Simulation summary

formula; space group; case; measured; theory; remark; result
NiMg; #221; (110) surface plane, 12.8 Å thick film; -; DFT (PBEsol); -; surface energy σ 1.3 J m-2
KH; Fm-3m; (110) surface, 15.9 Å film; -; vdW-DF-C09; -; E_vac − E_CBM 0.4 eV
VMoN2; #194; neutral vanadium on the Mo site, cell size N_atoms = 32; -; DFT (PBE); -; near-Fermi-level density of states (DOS, window half-width ≈ 0.4 eV) 0.311 states/eV per atom
ordered In0.5Ga0.5Se; #160; -; -; MS2; -; hole effective mass (harmonic mean over directions) 0.208 mₑ
ordered CdSe0.8Te0.2; #8; neutral V_{Se} defect (site 1 of 4), cell size N_atoms = 30; CdSe0.8Te0.2 (alloy, P63mc): band gap = 1.56 eV (film, optical absorption); HSE06 hybrid DFT; -; "calculated widest band gap in the vicinity of the Fermi level 1.202 eV; calculated HOMO-LUMO gap 1.202 eV"
Ti4Ge2Ni3Si3; #5; -; -; BLYP; doubtful: it includes the strain energy of another functional's geometry; ΔH_mix relative to Ti2GeSi3 (C2) and Ti2GeNi3 (C2) 72.10 meV/atom
TiHf2S6; -; freestanding sheet; -; r2SCAN meta-GGA; -; E_vac − E_CBM 5.6 eV
WMoSeTe3; #156; Sb_{Se} defect, substituted fraction x = 1/4; -; rev-vdW-DF2; -; "unit cell dimension a 3.501 angstrom; unit-cell parameter c 13.67 angstrom; average bond length at the dopant site (3 nearest neighbors) 2.739 angstrom; change in cell volume per atom 0.418 %"
orthorhombic platinum monosilicide; -; neutral N_{i} defect, Si-rich limit, 32-atom supercell; -; DFT (PBE); -; defect formation enthalpy ΔH_f 2.0 eV
calcium diantimonide; #11; (010) surface plane, 10.7 Å thick film; -; r2SCAN meta-GGA; -; near-Fermi-level density of states (DOS, window half-width ≈ 0.2 eV) 0.666 states/eV per atom
YSc3B8; P6/mmm; S substituting for B (site 1 of 2), 1 in 16; -; DFT-LDA; doubtful: it includes the strain energy of another functional's geometry; energy of substitution -0.4 eV
RbO3Cl; R3m; (11-20) surface, 12.1 Å film; -; PBE+D3(BJ); -; calculated smallest direct gap 5.302 eV
cobalt metal; #227; (001) surface plane, 4.3 Å thick film; Co (Fm-3m): mean surface energy = 1.95 J/m² (solid at melting point); DFT (PBEsol); doubtful: it includes the strain energy of another functional's geometry; surface energy σ 3.7 J m-2
Zn4Se2TeS; #121; -; -; r2SCAN meta-GGA; -; "hole effective mass (harmonic mean over directions) 0.334 mₑ; VRH shear modulus G 30.04 GPa; E_VRH 77.85 GPa; ΔH_mix relative to Zn2SeTe (P-4m2) and Zn2SeS (P-4m2) 3.890 meV/atom; Poisson's ratio (Voigt–Reuss–Hill average) 0.296; polycrystalline P-wave velocity 4.474 km/s"
MgCu2ZrC2; #123; -; -; DFT (PBE); -; "stiffness matrix element C33 362.5 GPa; stiffness matrix element C44 48.80 GPa; Poisson's ratio (Voigt–Reuss–Hill average) 0.290"
In2AlGa2As5; #1; -; -; MACE-MPA-0 (machine-learned potential); -; heat of formation -0.3 eV/atom
YSc2N3; #164; Ti_{Sc} defect, substituted fraction x = 1/8; -; DFT-LDA; -; near-Fermi-level density of states (DOS, window half-width ≈ 0.4 eV) 0.090 states/eV per atom
WMoTe4; Pmmn; sheet, 2 layers; -; HSE06@PBE; -; calculated smallest direct gap 1.466 eV
gadolinium(III) oxide; #167; (0001) surface plane, 7.5 Å thick film; Gd2O3 (Ia-3): electron affinity = 2.5 eV; DFT (PBEsol); -; E_vac − E_CBM 1.3 eV
disodium tetrasulfide; #122; neutral V_{Na} defect (4-fold site), Na-rich limit, 24-atom supercell; -; PBEsol+D3(BJ); doubtful: it includes the strain energy of another functional's geometry; defect formation enthalpy ΔH_f 3.1 eV
LaRu2P2; #139; (101) surface plane, 7.6 Å thick film; -; DFT (PBE); -; near-Fermi-level density of states (DOS, window half-width ≈ 0.2 eV) 0.813 states/eV per atom
magnesium germanium nitride; #156; (11-20) surface plane, 12.8 Å thick film; MgGeN2 (Pna21): band gap = 4.28 eV (film, optical transmittance); PBE0@PBE; -; calculated VBM–CBM gap 2.6 eV
Hf2WTiC4; #12; (010) surface plane, 4.8 Å thick film; -; DFT (PBE); -; E_vac − E_F 3.8 eV
MgZn4S4O; Imm2; -; -; r2SCAN meta-GGA; -; "crystal density 3.964 g/cm^3; average nearest-neighbor distance ⟨d_NN⟩ 2.195 angstrom; unit cell dimension a 3.719 angstrom; unit-cell edge length b 18.55 angstrom; unit-cell parameter c 5.224 angstrom; average distance from O to its 4 nearest neighbors 2.042 angstrom"